Compound & Space group & System & expt. & Method & Remark & Result \\
\hline
In$_{8}$N$_{5}$P$_{3}$ & No. 156 & +3% (0001) biaxial strain, out-of-plane dimension fixed & - & PET-OMat-S+D3(BJ) (machine-learned potential) & - & energy difference ΔE with respect to the unstrained lattice 19.84 meV/atom; mean in-plane stress σ$_{∥}$ (positive = tensile) 5.190 GPa \\
gamma-Mg$_{2}$SiO$_{4}$ & - & +3.6% shear, axes [001] and [110] & - & DFT-PBEsol & doubtful & orientationally averaged effective hole mass (harmonic average) 2.286 mₑ \\
cassiterite (SnO$_{2}$) & - & - & volume = 11.97 Å³/atom (diffraction) & DFT (LDA) & - & V/N 12 Å³/atom \\
Si5GeN8 & Cc & -0.8% uniaxial strain along [100] & - & DFT-r2SCAN & - & orientationally averaged effective hole mass (harmonic average) 1.428 mₑ; energy difference ΔE with respect to the unstrained lattice 0.790 meV/atom; uniaxial stress (tension positive) -2.693 GPa \\
Ca$_{2}$InSb & No. 38 & - & - & DFT (LDA) & - & DOS within ~0.2 eV of E$_{F}$ 0.671 states/eV per atom; avg. Fermi velocity v$_{F}$ 3.646 10⁵ m/s; Voigt–Reuss–Hill shear modulus 24.37 GPa; Young's modulus (Voigt–Reuss–Hill average) 61.85 GPa; ν (Hill average) 0.269; polycrystalline longitudinal elastic wave velocity v$_{l}$ 4.063 km s⁻¹ \\
rock-salt CdSe & - & - & CdSe (P63mc): volume = 28.05 Å³/atom (diffraction) & DFT-PBE & - & V/N 24 Å³/atom \\
SrCaHfTiO$_{6}$ & No. 216 & - & - & revTPSS & - & conduction-band effective mass 0.60 mₑ \\
ordered NiGe$_{0.5}$Si$_{0.5}$ & No. 4 & +1% (001) biaxial strain, out-of-plane dimension fixed & - & DFT-r2SCAN & - & DOS within ~0.2 eV of E$_{F}$ 0.342 states/eV per atom; energy difference ΔE with respect to the unstrained lattice 2.587 meV/atom; mean in-plane stress σ$_{∥}$ (positive = tensile) 3.483 GPa \\
EuCoZn$_{12}$ & No. 226 & - & - & PBE+U & - & unit-cell edge length a 12.19 Å \\
Sr$_{2}$HfFeO$_{6}$ & No. 225 & biaxial ε$_{∥}$ = +0.8%, (001) plane & - & DFT-PBEsol & - & DOS within ~0.2 eV of E$_{F}$ 0.375 states/eV per atom; spin polarization ratio near the Fermi energy -100 %; maximum spin magnetic moment on a single atom 1.660 μ_B \\
LaSc2BiO6 & R3 & - & - & DFT-PBEsol & - & ΔE$_{f}$ -3.0 eV atom⁻¹ \\
PbSnAs$_{2}$ & No. 160 & - & - & PBE+D3(BJ) & - & unit-cell edge length a 4.167 Å; c-axis lattice parameter 26.81 Å; density ρ 5.880 g/cm3; average nearest-neighbor distance 2.664 Å \\